{"formula": "Cs2ReCl6", "sg": "Fm-3m", "xc": "LDA", "Poisson's ratio (Hill average)": 0.278, "longitudinal speed of sound in a polycrystal [km/s]": 2.836, "transverse speed of sound in a polycrystal [km/s]": 1.571, "elastic Debye temperature [K]": 175.2}
{"formula": "rock salt SrTe", "xc": "PBE", "Poisson's ratio (Hill average)": 0.241, "longitudinal speed of sound in a polycrystal [km/s]": 3.553, "transverse speed of sound in a polycrystal [km/s]": 2.074, "elastic Debye temperature [K]": 203.7}
{"formula": "Ag2Y", "sg": "Fd-3m", "case": "at the lattice parameters of Li2Y", "xc": "LDA", "Poisson's ratio (Hill average)": 0.401, "longitudinal speed of sound in a polycrystal [km/s]": 3.178, "transverse speed of sound in a polycrystal [km/s]": 1.290, "elastic Debye temperature [K]": 155.7}
{"formula": "zinc blende MgTe", "xc": "WC", "Poisson's ratio (Hill average)": 0.358, "longitudinal speed of sound in a polycrystal [km/s]": 3.697, "transverse speed of sound in a polycrystal [km/s]": 1.740, "elastic Debye temperature [K]": 181.1}
{"formula": "ordered Rb0.5K0.5CdF3", "sg": "Fm-3m", "xc": "vdW-DF2", "Poisson's ratio (Hill average)": 0.319, "longitudinal speed of sound in a polycrystal [km/s]": 4.627, "transverse speed of sound in a polycrystal [km/s]": 2.385, "elastic Debye temperature [K]": 300.8}
{"formula": "Ba2TaTiO6", "sg": "Fm-3m", "xc": "PBE", "Poisson's ratio (Hill average)": 0.248, "longitudinal speed of sound in a polycrystal [km/s]": 6.333, "transverse speed of sound in a polycrystal [km/s]": 3.665, "elastic Debye temperature [K]": 508.0}
{"formula": "NaCl-type CeS", "xc": "MS2", "Poisson's ratio (Hill average)": 0.272, "longitudinal speed of sound in a polycrystal [km/s]": 5.064, "transverse speed of sound in a polycrystal [km/s]": 2.835, "elastic Debye temperature [K]": 332.9}
{"formula": "B1 ZnO", "xc": "PBE+U", "Poisson's ratio (Hill average)": 0.332, "longitudinal speed of sound in a polycrystal [km/s]": 6.173, "transverse speed of sound in a polycrystal [km/s]": 3.098, "elastic Debye temperature [K]": 478.3, "observed": "ZnO (P63mc): Poisson's ratio 0.351 (ceramic, 298 K, 0.5% porosity); ZnO (hexagonal, point group 6mm, P63mc): longitudinal speed of sound 6400 m/s (single crystal, extensional mode); ZnO (wurtzite, P63mc): transverse speed of sound 2.857 km/s (single crystal, 298 K, Hill average from single-crystal constants, ultrasonic pulse), Debye temperature 416 K (calorimetric, low-temperature limit)"}
{"formula": "cubic diamond (C)", "xc": "WC", "Poisson's ratio (Hill average)": 0.074, "Vickers hardness (empirical estimate) [GPa]": 77.03, "longitudinal speed of sound in a polycrystal [km/s]": 17.88, "transverse speed of sound in a polycrystal [km/s]": 12.13, "elastic Debye temperature [K]": 2198, "observed": "Poisson's ratio 0.07 (diamond, 298 K), microindentation hardness 8000 kgf/mm² (diamond, 50 g load), longitudinal speed of sound 18000 m/s (diamond), transverse speed of sound 12.35 km/s (295 K, Voigt-Reuss-Hill average of measured elastic constants), Debye temperature 1860 K (diamond, approximate value)"}
{"formula": "CdSc2O4", "sg": "Fd-3m", "xc": "PBE", "Poisson's ratio (Hill average)": 0.323, "longitudinal speed of sound in a polycrystal [km/s]": 6.752, "transverse speed of sound in a polycrystal [km/s]": 3.451, "elastic Debye temperature [K]": 484.5}
{"formula": "Ag2SiF6", "sg": "Fm-3m", "xc": "PBEsol+D3", "Poisson's ratio (Hill average)": 0.358, "longitudinal speed of sound in a polycrystal [km/s]": 3.848, "transverse speed of sound in a polycrystal [km/s]": 1.811, "elastic Debye temperature [K]": 265.0}
{"formula": "YGa3", "sg": "Pm-3m", "xc": "PBE", "Poisson's ratio (Hill average)": 0.266, "longitudinal speed of sound in a polycrystal [km/s]": 4.278, "transverse speed of sound in a polycrystal [km/s]": 2.415, "elastic Debye temperature [K]": 296.0}
{"formula": "K2WCl6", "sg": "Fm-3m", "xc": "PBE", "Poisson's ratio (Hill average)": 0.298, "longitudinal speed of sound in a polycrystal [km/s]": 2.526, "transverse speed of sound in a polycrystal [km/s]": 1.355, "elastic Debye temperature [K]": 148.6}
{"formula": "Ba2AlTaO6", "sg": "Fm-3m", "case": "initial structure: C2/m", "xc": "MACE-MPA-0 (machine-learned potential)", "Poisson's ratio (Hill average)": 0.256, "longitudinal speed of sound in a polycrystal [km/s]": 6.214, "transverse speed of sound in a polycrystal [km/s]": 3.560, "elastic Debye temperature [K]": 500.3}
{"formula": "cubic perovskite CsCaF3", "sg": "Pm-3m", "xc": "PBEsol", "Poisson's ratio (Hill average)": 0.269, "longitudinal speed of sound in a polycrystal [km/s]": 4.702, "transverse speed of sound in a polycrystal [km/s]": 2.642, "elastic Debye temperature [K]": 332.9}
{"formula": "W3Al", "sg": "Pm-3n", "xc": "PBE", "Poisson's ratio (Hill average)": 0.265, "longitudinal speed of sound in a polycrystal [km/s]": 5.377, "transverse speed of sound in a polycrystal [km/s]": 3.041, "elastic Debye temperature [K]": 401.9}